Calculated properties

r²SCAN predicts that Hf3As (space group C2/c, No. 15) has a magnetic moment of 0.00 μB/atom.

HSE predicts that NASICON-type Na3Sc2(PO4)3 (space group Cc, No. 9) has a magnetic moment of 0.00 μB/atom.

r²SCAN+rVV10 predicts that Cs2MnZnAs2 (space group Pccm) has a V/N of 27.9 Å^3/atom.

the learned potential PET-OMATPES, at its own relaxed structure and not DFT's gives NiSiP (space group P213) a MLIP-relaxed volume of 13.88 Å^3/atom, a MLIP formation energy of the MLIP-relaxed structure of -0.124 eV/atom and a ML-predicted energy above hull at the ML-relaxed geometry of 271 meV per atom.

r²SCAN gives tetragonal potassium chromium trifluoride a crystal density of 3.37 g/cc, an energy above the convex hull of competing phases of 68 meV per atom and a cohesive energy per atom of 4.27 eV/atom.

diffusion Monte Carlo on cohesion (with LDA's fixed nodes, against r²SCAN+rVV10) predicts that BaSe (barium selenide) (space group P6_3/mmc, No. 194) has a diffusion Monte Carlo correction to the cohesive energy of -0.20 eV/atom.

r²SCAN+U gives Rb2VO3 (space group Cmcm, No. 63) a V/N of 17.0 Å^3/atom.

r²SCAN gives CsCuSe4 (space group P212121) a V/N of 30.2 Å^3/atom.

r²SCAN+rVV10 gives CuVCl3 (space group P-6c2, No. 188) a heat of formation of -1.28 eV/atom.

r²SCAN+U predicts that CuNi(BO3)F (space group Pna21) has a heat of formation of -1.80 eV/atom.

PBE against the same mixture gives Rb2Sc2SnSe5 (space group P2_1/m, No. 11) (compare: mixture) an E(compound) − E(competing-phase mixture) in DFT-PBE of 7 meV per atom.

r²SCAN+rVV10 gives Ba3In2O5Cl2 (space group I4/mmm) an O-p weight at the VB edge of 92 %.

GGA-PBE gives Eu2(BO3)Cl (space group P-3m1, No. 164) a crystal density of 5.47 g/cc, an energy above the convex hull of competing phases of 28 meV per atom, a cohesive energy per atom of 5.71 eV/atom and a total DOS at the Fermi energy of 0.08 per eV per atom.

GGA-PBE gives Sc2Al3Si2 (space group C2/m, No. 12) a V/N of 17.1 Å^3/atom.

r²SCAN predicts that LiCu3Fe4O12 (space group Im-3) has a crystal density of 5.56 g/cc, an energy above the convex hull of competing phases of 17 meV per atom, a cohesive energy per atom of 4.54 eV/atom and a total DOS at the Fermi energy of 0.19 per eV per atom.

r²SCAN gives EuZn (space group Pm-3m, No. 221) a magnetic moment of 0.00 μB/atom.

r²SCAN predicts that ZnP2O6 (zinc metaphosphate) (space group P2_1, No. 4) has a V/N of 15.8 Å^3/atom. Measurements on ZnP2O6 (C2/c) find a volume of 11.31 Å³/atom (diffraction).

HSE gives PtGeI4Br2 (space group P1, No. 1) a calculated bandgap of 1.20 eV.

r²SCAN gives KAuTe (space group R3m, No. 160) a magnetic moment of 0.00 μB/atom.

r²SCAN predicts that Pd2AgSn (space group Fm-3m, No. 225) has a bulk elastic modulus of 144 GPa.

HSE predicts that AgI (space group P63/mmc) has a calculated min. direct gap of 1.48 eV. As measured, AgI (wurtzite, P63mc) has a band gap of 2.8 eV (300 K).

r²SCAN gives Cs2(O2)(OH)·H2O (space group P1, No. 1) a heat of formation of -1.15 eV/atom.

HSEsol predicts that ordered In0.5Al0.5P (space group Cm, No. 8) has a calculated bandgap of 2.39 eV. In experiments on In0.5Al0.5P (zincblende random alloy, F-43m), the smallest direct gap is 2.6 eV (film, low-temperature optical absorption).

r²SCAN predicts that Na3AlF6 (sodium hexafluoroaluminate) (space group Immm, No. 71) has a heat of formation of -3.33 eV/atom. In the lab, Na3AlF6 (cryolite, P21/c) shows a formation enthalpy of -3284 kJ/mol (298 K).

PBEsol, Reuss's bound at 300 K predicts that Ca3Gd2Nb5N10 (space group R-3m) has a PBEsol Reuss bulk modulus K_R at 300 K of 208.2 GPa.

r²SCAN gives LaAuSn (space group P-6m2) (no spin) a V/N of 26.8 Å^3/atom.

r²SCAN predicts that FeS (iron(II) sulfide) (space group R3m, No. 160) has a magnetic moment of 0.00 μB/atom.

r²SCAN gives CsHClF (space group Ima2, No. 46) a V/N of 23.3 Å^3/atom.

GGA-PBEsol gives Tl3TaSe4 (space group I-43m) a Debye velocity v_D of 0.96 km s⁻¹, a maximum sound velocity over all directions of 2.50 km s⁻¹, a minimum sound velocity over all directions of 0.62 km s⁻¹, a polycrystalline acoustic impedance of 16.1 MRayl and a Cahill minimum thermal conductivity κ_min at 300 K of 0.23 W/m-K.

r²SCAN+rVV10 gives Li2NdTe2 (space group P-3m1) a heat of formation of -1.37 eV/atom.

r²SCAN predicts that KLaO2 (space group Fd-3m, No. 227) has a V/N of 18.4 Å^3/atom. In the lab, KLaO2 (R-3m) shows a volume of 18.49 Å³/atom (diffraction).

r²SCAN+rVV10 predicts that Ca2PI (space group R-3m, No. 166) has a magnetic moment of 0.00 μB/atom.